Y2Sc2AlN5 (R3m)
functional: DFT (LDA)
remark: doubtful: it includes the strain energy of another functional's geometry
enthalpy of formation: -2.18 eV per atom

NaLaTi2S6 (P4/mmm)
functional: DFT-PBEsol
mean atomic volume: 20.6 Å^3/atom

ordered Ga0.25Al0.75N (P-43m), +0.8% biaxial strain parallel to (001)
functional: PBE+D3
conduction-band effective mass: 0.44 m0

ordered LiCl0.8Br0.2 (Immm), -1.2% biaxial strain parallel to (010)
functional: optB88-vdW
calculated E_gap: 5.82 eV

TiMoSe4 (P-6m2), -1% uniaxial strain along [0001]
functional: PBE+D3(BJ)
mean atomic volume: 20.1 Å^3/atom

trigonal Te (P3121), +2.25% shear strain between [1-100] and [11-20]
functional: PBE+D3(BJ)
nearest-neighbor distance averaged over all atoms: 2.914 Å
minimum first-shell distance around Te: 2.913 Å
longest Te–neighbour distance in the first coordination sphere: 2.919 Å

AgCu4PdSn2 (R3m)
functional: DFT-PBE
near-Fermi-level density of states (DOS, window half-width ≈ 0.2 eV): 0.278 states/eV per atom

Ca3Ag3AsP2 (P-62c)
functional: DFT-r2SCAN
calculated E_gap: 0.00 eV

PbGeSi14 (P-4m2)
functional: PET-OMat-S (machine-learned potential)
remark: without LO-TO splitting
maximum zone-center phonon frequency (no LO-TO splitting): 481 cm⁻¹

Mg2SiCO6 (R32)
functional: SevenNet-l3i5+D3(BJ) (machine-learned potential)
enthalpy of formation: -2.30 eV per atom

Ge5Si (P3m1)
functional: DFT-HSE06
calculated E_gap: 0.98 eV

NiFe (P-6m2), ε_[1-100] = -1.6%, uniaxial
functional: DFT-PBEsol
mean atomic volume: 10.7 Å^3/atom
experiment: unstrained NiFe (P4/mmm): volume 11.49 Å³/atom (diffraction)